SnSiGe2 (C2/m); LDA (remark: doubtful: it includes the strain energy of another functional's geometry); heat of formation 0.08 eV per atom
Hg2SeTe (P3m1), (11-20) surface, 9.1 Å film; LDA; EA 4.72 eV
Ti2SiGe(010) surface (C2/m), 7.3 Å thick layer; PBEsol; nearest-neighbor distance averaged over all atoms 2.579 angstrom; film thickness t from the outermost nuclear positions 5.797 angstrom; smallest interatomic separation 2.488 angstrom
MgB2TiO6 (R-3); TPSS (remark: doubtful: it includes the strain energy of another functional's geometry); heat of formation -2.71 eV per atom
C (R-3m), sheet, 4 layers; optB86b-vdW (remark: doubtful); work function 4.43 eV [measured: C (monolayer graphene, P63/mmc): work function = 4.62 eV (monolayer, photoemission low kinetic energy cutoff)]
Cr2Nb2CN(010) surface (P21/m), 6.1 Å thick layer; r2SCAN (remark: doubtful: it includes the strain energy of another functional's geometry); surface formation energy 3.24 J/m²
IrCoTi2Sb2 (P-4m2); vdW-DF-cx (remark: doubtful: it includes the strain energy of another functional's geometry); ΔE_mix vs. F-43m TiCoSb and F-43m TiIrSb 17.66 meV per atom
NbTiSi2 (Immm); PBE; unit-cell edge length a 3.573 angstrom; lattice parameter b 4.542 angstrom; unit-cell edge length c 7.538 angstrom; density 5.346 g cm⁻³; nearest-neighbor distance averaged over all atoms 2.585 angstrom; smallest interatomic separation 2.572 angstrom
Zr3Hf(11-20) surface (P-6m2), 4.8 Å thick layer; PBEsol; work function 3.35 eV
GeSi3 (P3m1); MACE-MPA-0 (machine-learned potential); heat of formation 0.01 eV per atom
Ni2Zr (Fd-3m); PBEsol; density of states within about 0.4 eV of the Fermi energy 1.052 states/eV per atom
B1 sodium bromide(001) surface, 8.9 Å thick layer; PBE+D3 (remark: doubtful: it includes the strain energy of another functional's geometry); surface formation energy 0.27 J/m² [measured: surface energy = 0.178 J/m² ((001) face, extrapolated to 0 K, cleavage or contact angle)]
InGaAsBi(11-20) surface (R3m), 8.8 Å thick layer; PBEsol; ionization energy 4.45 eV
FePtSb (P-62m); LDA; net spin moment 0.85 Bohr magnetons per atom
CuNi2Te4 (Fd-3m); PBEsol; theoretical electronic band gap 0.00 eV
rock-salt cadmium oxide, Li_Cd, 1 out of 16; MACE-MPA-0 (machine-learned potential); substitution energy -0.72 eV
SnZn2Mg2SiO8 (Imm2); PBEsol; mean electronic dielectric constant ε∞ 4.040; static refractive index n(0) averaged over directions 2.010
beta-InSe (P63/mmc), sheet, 2 layers; LDA; energy of cleavage 0.16 J/m²
Cd3ZnLaNaP4 (Pm); PBEsol; theoretical electronic band gap 0.70 eV
SiGe2C (P-4m2), In_Si, 1 out of 8; PET-MAD-S 1.6 (machine-learned potential); substitution energy 1.25 eV
2H-gallium(II) sulfide, free-standing 2D crystal, 3 monolayers; PBE+D3(BJ); theoretical direct gap Eg,dir 1.959 eV [measured: bulk GaS (P63/mmc): smallest direct gap = 2.92 eV (modulated reflectance at room temperature)]
HgAg2SiTe4 (I-42m); LDA; cell volume per atom 29.8 Å3/atom
B6C3SeS2, free-standing 2D crystal; PBE+D3(BJ) (remark: doubtful); EA 3.55 eV
Ge2SbGaTe5 (P3m1), As_Te (next to 3 Ga), 20% As-doped; r²SCAN+rVV10 (remark: doubtful: it relaxed to a cell whose proportions differ from the given one's by over 8%); density of states within about 0.4 eV of the Fermi energy 0.334 states/eV per atom
Zn2PBr (R3m), free-standing 2D crystal, 4 monolayers; BLYP+D3 (remark: doubtful); work function 3.81 eV
LT-PtTiGe, Ir_Pt, 1 out of 8; PBEsol (remark: doubtful); cell spin magnetic moment 0.000 Bohr magnetons; highest spin moment of any atom 0.000 Bohr magnetons
ferroelectric orthorhombic zirconia, Hf_Zr, 1 out of 8; MACE-MPA-0 (machine-learned potential); substitution energy -0.59 eV
4H-ZnS (P63mc); HSE06@PBE; theoretical electronic band gap 3.18 eV [measured: band gap = 3.85 eV (4H)]
Pb2Ge2S3Te3 (Cm); LDA; heat of formation -0.17 eV per atom
AlCoRuNb(110) surface (P4mm), 6.5 Å thick layer; PBE; work function 4.66 eV
SnZnMgO4 (Imma), Ge_Sn, 1 out of 4; PBEsol; theoretical largest gap near EF 1.058 eV; theoretical E_gap (HOMO-LUMO) 1.058 eV
Pt2SnSe6 (P-3m1), neutral O_i, periodic cell with 36 atoms; LAK; density of states within about 0.4 eV of the Fermi energy 0.076 states/eV per atom